{"compound": "InAlO₃", "space_group": "R3c", "method": "PBE", "volume [Å^3/atom]": 11}
{"compound": "cotunnite-type barium iodide", "method": "PET-OMAD-S+D3(BJ) (machine-learned potential)", "volume [Å^3/atom]": 38, "lab value": "volume = 42.18 Å³/atom (diffraction)"}
{"compound": "tetragonal scheelite BVO", "space_group": "I4₁/a", "method": "PET-MAD-S 1.6+D3(BJ) (machine-learned potential)", "volume [Å^3/atom]": 13, "lab value": "BiVO4 (Pbcn): volume = 13.46 Å³/atom (diffraction)"}
{"compound": "calcium hexaboride", "space_group": "Pm-3m", "method": "MACE-MPA-0 (machine-learned potential)", "volume [Å^3/atom]": 10, "lab value": "volume = 10.17 Å³/atom (diffraction)"}
{"compound": "BaPb₂Ti₃O₉", "space_group": "P3m1", "method": "MACE-MPA-0 (machine-learned potential)", "volume [Å^3/atom]": 13}
{"compound": "CsRbY₂Cd₂N₄", "space_group": "P222", "method": "MACE-MPA-0 (machine-learned potential)", "volume [Å^3/atom]": 26}
{"compound": "In₄Sb₃As", "space_group": "P-43m", "method": "PET-OMAD-S (machine-learned potential)", "volume [Å^3/atom]": 33}
{"compound": "Ga₂AlAs₂Sb", "space_group": "P3m1", "method": "PET-MAD-S 1.6 (machine-learned potential)", "volume [Å^3/atom]": 25}
{"compound": "AlAg", "space_group": "R-3m", "method": "PBE", "volume [Å^3/atom]": 17}
{"compound": "In₂AlN₂P", "space_group": "Cm", "method": "SevenNet-0+D3(BJ) (machine-learned potential)", "volume [Å^3/atom]": 17}
{"compound": "WMo2", "space_group": "Fmmm", "method": "MACE-MPA-0 (machine-learned potential)", "volume [Å^3/atom]": 16}
{"compound": "Ni2O3", "space_group": "R-3c", "method": "SevenNet-l3i5 (machine-learned potential)", "volume [Å^3/atom]": 10}
{"compound": "ZnGeHf₂O₆", "space_group": "R3", "method": "MACE-MPA-0 (machine-learned potential)", "volume [Å^3/atom]": 13}
{"compound": "diamond cubic Si", "space_group": "Fd-3m", "method": "r2SCAN", "volume [Å^3/atom]": 20, "lab value": "volume = 20.02 Å³/atom (298 K, diffraction)"}
{"compound": "zirconium carbosulfide MAX phase", "method": "SevenNet-l3i5 (machine-learned potential)", "volume [Å^3/atom]": 16, "lab value": "volume = 15.12 Å³/atom (diffraction)"}
{"compound": "W3MoTe7Se", "space_group": "Pm", "method": "PBE+D3(BJ)", "volume [Å^3/atom]": 24}
{"compound": "B1 indium(III) nitride", "method": "PW91", "volume [Å^3/atom]": 13, "lab value": "InN (P63mc): volume = 15.39 Å³/atom (diffraction)"}
{"compound": "Zn₂SSe", "space_group": "Cm", "method": "PET-OMAD-S (machine-learned potential)", "volume [Å^3/atom]": 21}
{"compound": "Si₃C", "space_group": "P-4m2", "method": "LDA", "volume [Å^3/atom]": 14}
{"compound": "ilmenite zinc metastannate", "method": "PET-OMAD-S (machine-learned potential)", "volume [Å^3/atom]": 11}
{"compound": "thortveitite-type scandium disilicate", "method": "PBEsol", "volume [Å^3/atom]": 12, "lab value": "volume = 11.47 Å³/atom (diffraction)"}
{"compound": "InAl₃P₄", "space_group": "I-42m", "method": "PBE", "volume [Å^3/atom]": 22}
{"compound": "ferroelectric LN", "space_group": "R3c", "method": "PET-OMAD-S (machine-learned potential)", "volume [Å^3/atom]": 11, "lab value": "volume = 10.63 Å³/atom (293 K, diffraction)"}
{"compound": "SiGe₄C₃", "space_group": "P-43m", "method": "PBE", "volume [Å^3/atom]": 15}